| Compound | Symmetry | System | expt. | Theory | Remark | Result |
|---|---|---|---|---|---|---|
| NbTe2 | P6_3/mmc, #194 | (0001) surface plane | - | r2SCAN+D4 | - | work function φ 5.1 eV |
| Hf5Sn3B | P63/mcm | (10-10) surface | - | r²SCAN | on (10−10), with the saddle 0.52 eV below the gas | r2SCAN H2O(g) dissociative chemisorption barrier 0.00 eV |
| Cu9Al27SbAs17Se18 | Pmm2, #25 | (1 1 1) surface plane | - | r²SCAN | may be polar | surface energy 0.8 J/m^2 |
| Sr2Rh3Zn | R-3m, #166 | - | - | r²SCAN | - | bulk elastic modulus 100 GPa |
| Mg2VO3 | P-3m1, #164 | - | - | r²SCAN | - | shear modulus 126 GPa; elastic modulus (E) 304 GPa |
| La3SnO6 | R-3, #148 | Ga replacing Sn | - | r2SCAN, against HSE06's band edges | - | defect donor level below the conduction band edge 1.48 eV; acceptor energy level EA measured from the top of the valence band 1.82 eV; depth of the defect's deepest level from the nearer band edge 1.48 eV |
| HfBeB | P63/mmc | - | - | r²SCAN | - | calculated E_gap 0.0 eV |
| Zr2TiN2 | C2/m, #12 | C interstitial | - | r²SCAN | - | single-atom carbon binding energy in the host 0.90 eV; ΔV_rel(C_i) 3.5 Å³; change in total magnetic moment of the cell on adding one C atom 0.00 μB |
| Fe5B2P | I4/mcm, #140 | - | saturation moment per atom 1.075 μB (tetragonal Cr5B3-type, single crystal, magnetisation) | r²SCAN | - | magnetic moment 1.4 μB/atom |
| Pb3CuGe5O14 | C2/c, #15 | - | - | r²SCAN | - | mass density 6.67 g/cm^3; E_hull (compound itself excluded from the hull) 4 meV per atom; cohesive energy per atom 4.72 eV per atom |
| LaNi2In2 | I4/mmm, #139 | - | - | r2SCAN+rVV10 | - | mass density 8.05 g/cm^3; E_hull (compound itself excluded from the hull) 78 meV per atom; cohesive energy per atom 4.24 eV per atom; density of states at the Fermi level 0.76 per eV per atom |
| monazite-type LaAsO4 | P21/c | - | - | DD-RSH-CAM with spin-orbit coupling | - | calculated E_gap 8.2 eV |
| orthorhombic BiSbSe3 | - | - | - | G0W0@r2SCAN, before the exciton | - | calculated Eg (G0W0, no excitonic correction) 1.44 eV |
| Bi11In20GaSe48 | F222, #22 | - | - | HSEsol | - | average volume per atom 28 Å³/atom |
| V4SiC2 | Cmcm, #63 | Cu interstitial | - | r²SCAN | - | single-atom copper binding energy in the host -4.01 eV; ΔV_rel(Cu_i) 15.6 Å³; change in total magnetic moment of the cell on adding one Cu atom 0.00 μB |
| BaLa4Ti4O15 | P3c1 | - | - | r²SCAN | - | ΔHf -3.6 eV per atom |